Computed values

## orthorhombic BiPO4 in No. 63, at 8 GPa
r2SCAN+D4 results
remark: without LO-TO splitting
top optical phonon: 1100 cm-1
measured: BiPO4 (P21/c) at ambient pressure: highest zone-centre phonon 1076 cm⁻¹ (FTIR of powder)

## monoclinic ZnAsS3 in No. 12, +1.5% biaxial strain in the (001) plane
DFT-LDA results
remark: without LO-TO splitting
top optical phonon: 400 cm-1

## triclinic Sc2Ag2SeSTe2 in No. 1, on the lattice of Ag2In2SeSTe2
SevenNet-0 (machine-learned potential) results
remark: without LO-TO splitting
top optical phonon: 279 cm-1

## WC-type NbN, -1% uniaxial strain along [11-20]
DFT (PBEsol) results
remark: without LO-TO splitting
top optical phonon: 550 cm-1

## monoclinic BiAl2SbTe4 in No. 10
HSEsol results
remark: without LO-TO splitting
top optical phonon: 255 cm-1

## rhombohedral Cu4Mo in No. 166
MACE-MPA-0 (machine-learned potential) results
remark: without LO-TO splitting
top optical phonon: 229 cm-1

## tetragonal In3SbSe2 in No. 139
r2SCAN meta-GGA results
remark: without LO-TO splitting
top optical phonon: 153 cm-1

## cubic ZnO2 in No. 205
DFT (PBEsol) results
remark: without LO-TO splitting
top optical phonon: 869 cm-1